First-principles data

CsAgTe (cesium silver telluride) (space group P63/mmc)
functional: DFT (r2SCAN)
calculated band gap: 0.95 eV

Ag4ZrTe3S (space group Cm)
functional: DFT-PBEsol
V/N: 27.1 Å³ per atom

black phosphorus, -2.25% axial strain in the [100] direction
functional: HSE06+D3(BJ)
remark: without LO-TO splitting
highest phonon wavenumber at q = 0 (without LO–TO splitting): 509 cm^-1
experiment: unstrained P (orthorhombic A17 black phosphorus, Cmce): highest zone-centre phonon 467 cm⁻¹ (Raman)

GaBAs2 (space group P-4m2)
functional: r2SCAN+D3(BJ)
calculated band gap: 0.80 eV